Computed values

InGaSb2 [P3m1], +1% (0001) biaxial strain
functional: WC
calculated band gap E_g: 0.00 eV
lab value: unstrained Ga0.5In0.5Sb (alloy, F-43m): band gap 0.34 eV

MgZn3S2Se2 [P3m1]
functional: PBE
calculated band gap E_g: 1.59 eV

B2AlP2As [P3m1], +1.2% uniaxial strain along [0001]
functional: PBE+D3
remark: without LO-TO splitting
ω_max(Γ): 738 1/cm

Ba2OsCdC6 [Fm-3m]
functional: PBEsol
enthalpy of formation: 1.71 eV/atom

zirconium nitride bromide (ZrNBr), atomically thin sheet
functional: GLLB-SC
calculated band gap E_g: 3.18 eV

argutite (germanium dioxide), relaxed from the Pnnm structure
functional: SCAN
enthalpy of formation: -1.87 eV/atom
lab value: formation enthalpy -580.1 kJ/mol, or -2.004 eV/atom (298.15 K)

InAl2Sb3 [P3m1]
functional: PET-OMAD-S (machine-learned potential)
volume: 30.8 A^3/atom

TlBiS2 [R-3m], -2.4% uniaxial strain along [11-20]
functional: LDA
strain energy per atom: 2.709 meV atom⁻¹
uniaxial stress (+ tensile, − compressive): -1.423 GPa

HfWO5 [Pmma], at 5 gigapascals
functional: PBEsol
softest optical mode frequency at q = 0 (negative if unstable): -152.8 1/cm

orthorhombic zinc silicon nitride, -0.75% [100] uniaxial strain
functional: PBE
directionally averaged hole effective mass (harmonic mean): 1.202 m0

ZnAl2P2I2 [R3m], at 4 gigapascals
functional: LDA
volume: 23.0 A^3/atom

Pb3Sn2S7 [I4/mmm]
functional: PET-OMat-S (machine-learned potential)
enthalpy of formation: -0.22 eV/atom